Q: What does r²SCAN+rVV10 give for Cs2SiTe4 (C2/m)?
A: The volume is 43 Å^3/atom.

Q: What does r²SCAN+rVV10 give for V2O5 (C2/m)?
A: The volume is 12 Å^3/atom.
Experimentally, V2O5 (C2/m) has a volume of 12.42 Å³/atom (diffraction).

Task: estimate the r²SCAN result for tetragonal MnFeIr6 (P4/mmm).
Answer: volume 14 Å^3/atom

Q: What does r²SCAN give for cubic TaNb6Pt (Pm-3)?
A: The volume is 18 Å^3/atom.

Task: estimate the r²SCAN result for monoclinic EuSi7N10 (Pc).
Answer: volume 12 Å^3/atom

Q: What does r²SCAN give for orthorhombic YIn (Cmcm)?
A: The volume is 28 Å^3/atom.
When YIn (Pm-3m) is measured, the volume is 27.65 Å³/atom (diffraction).

Q: What does r²SCAN give for monoclinic Fe3NiSb4 (P2/m)?
A: The volume is 18 Å^3/atom.

Task: estimate the r²SCAN result for monoclinic Y3Mg7 (C2/m).
Answer: volume 26 Å^3/atom

Q: What does r²SCAN give for orthorhombic NaBi3O4Br2 (Amm2)?
A: The volume is 20 Å^3/atom.

Q: What does r²SCAN+rVV10 give for orthorhombic La5GeBi2 (Pbam)?
A: The volume is 33 Å^3/atom.

Task: estimate the r²SCAN result for rhombohedral KTbO2 (R-3m).
Answer: volume 16 Å^3/atom

Q: What does r²SCAN+rVV10 give for Cs3InAs2 (Ibam)?
A: The volume is 39 Å^3/atom.

Task: estimate the r²SCAN result for monoclinic V3GaAl (C2/m).
Answer: volume 14 Å^3/atom

Task: estimate the r²SCAN result for TiNbMn2 (P4/mmm).
Answer: volume 14 Å^3/atom

Task: estimate the r²SCAN result for hexagonal MgHf2Zn6 (P6/mmm).
Answer: volume 17 Å^3/atom

Q: What does r²SCAN give for tetragonal Hf5MoIn2 (I4/mmm)?
A: The volume is 21 Å^3/atom.

Task: estimate the r²SCAN result for RhNb3S6 (P6322).
Answer: volume 17 Å^3/atom

Q: What does r²SCAN+rVV10 give for monoclinic K3Ta2AsSe11 (Cc)?
A: The volume is 28 Å^3/atom.
Experimentally, it has a volume of 27.78 Å³/atom (diffraction).

Q: What does r²SCAN+rVV10 give for Yb3P2S8 (P-3m1)?
A: The volume is 27 Å^3/atom.

Task: estimate the r²SCAN+rVV10 result for K2Ag2MgBr6 (C2/m).
Answer: volume 30 Å^3/atom

Task: estimate the r²SCAN+U result for KTlUCl6 (P-31c).
Answer: volume 35 Å^3/atom

Q: What does r²SCAN+rVV10 give for orthorhombic Ba2InTiTe5 (Cmc2_1)?
A: The volume is 35 Å^3/atom.

Q: What does r²SCAN give for tetragonal Ba2Au5Al (I4mm)?
A: The volume is 27 Å^3/atom.

Task: estimate the r²SCAN result for trigonal Mg6RhAu2 (P-3m1).
Answer: volume 18 Å^3/atom

Q: What does r²SCAN give for tetragonal SrNiRhSb2 (P4/nmm)?
A: The volume is 22 Å^3/atom.

Q: What does r²SCAN+rVV10 give for Ac6MnGe2S14 (P3)?
A: The volume is 25 Å^3/atom.

Q: What does r²SCAN+rVV10 give for trigonal HoYCBr2 (P3m1)?
A: The volume is 23 Å^3/atom.

Task: estimate the r²SCAN result for trigonal ordered CaNi2Ge0.5Si0.5 (P-3m1).
Answer: volume 17 Å^3/atom

Task: estimate the r²SCAN result for orthorhombic LaPdAg2 (Cmcm).
Answer: volume 22 Å^3/atom

Task: estimate the r²SCAN result for tetragonal NbIn (I4/mmm).
Answer: volume 21 Å^3/atom

Q: What does r²SCAN give for orthorhombic Sc6Cu2Sn (Immm)?
A: The volume is 21 Å^3/atom.

Task: estimate the r²SCAN+rVV10 result for cubic BaBi3 (Pm-3m).
Answer: volume 33 Å^3/atom